Calculations on AuCu2Sn in P-6m2 with GGA-PBEsol yield a density of states within about 0.2 eV of the Fermi level of 0.425 states/eV per atom and a mean Fermi velocity of 9.539 10⁵ m/s.
Calculations on orthorhombic Ta3NbC4 in Cmmm with r2SCAN+rVV10 (remark: doubtful: it includes the strain energy of another functional's geometry) yield a formation energy of -0.73 eV/atom.
With GGA-PBEsol, we obtain for trigonal NbZr2O6 in P-3m1 (biaxially strained by +1.2% in the (0001) plane) a volume of 10.7 Å³/atom.
Experiment gives unstrained AlAs (zinc blende, F-43m) an electron mass of 0.71 m_e (density-of-states). Calculations on B3 AlAs (+0.75% [111] uniaxial strain) with WC (remark: doubtful: the result may have an error that comes from the set-up or the analysis) yield an electron effective mass of 0.31 m_e.
Calculations on 2H-SiC in P63mc (started as wurtzite) with PET-OMAD-S+D3(BJ) (machine-learned potential) yield an energy relative to the P3m1 structure of 3.84 meV/atom.
Measurements on Sn (Fd-3m) find a volume of 34.19 Å³/atom (diffraction). With DFT-LDA, we obtain for α-Sn in Fd-3m a volume of 33.0 Å³/atom.
Calculations on rhombohedral Bi2Te3 in R-3m with PET-OMAD-S+D3(BJ) (machine-learned potential) yield a lowest optical phonon at the zone centre (negative if imaginary) of 45.63 cm⁻¹.
With PBE0@PBE, we obtain for triclinic Mg5Zn3Se6Te2 in P1 (ordered, space group P1, 58% unlike pairs) a computed smallest direct gap of 3.325 eV.